First-principles data

When an atomically thin sheet of chromium chloride (CrCl₃) (C2/m, #12) (2-layer stack) is calculated with HSE06, the computed energy band gap is 3.9 eV. As measured, CrCl3 (C2/m) has a band gap of 2.68 eV (film, 1 layer, 4.3 K, scanning tunnelling spectroscopy).
When the (001) face of titanium cobalt silicide (TiCoSi) (Pnma, #62) (film thickness 10.4 Å) is calculated with RPBE, the work function is 3.6 eV.
We ran MACE-MPA-0 (machine-learned potential) on silicon-site arsenic (site 2 of 5) in tin silicide (SnSi₅) (P3m1, #156) (1 out of 20) and found that its substitution energy is 0.1 eV.
We ran LDA on sulfur-site bromine in BiSbSTe₂ (R3m, #160) (1 out of 7) (remark: doubtful: it includes the strain energy of another functional's geometry) and found that its substitution energy is 0.1 eV.